DFT results

| Crystal | Symmetry | Case | measured | Method | Average volume per atom [Å3/atom] |
|---|---|---|---|---|---|
| Ba3Lu4O9 | R3 | +2.4% biaxial strain in the (10-10) plane | unstrained Ba3Lu4O9 (R3): volume 16.24 Å³/atom (diffraction) | DFT-PBEsol | 16 |
| K6O2S | P-31m, trigonal | at 6 GPa | - | DFT (LDA) | 21 |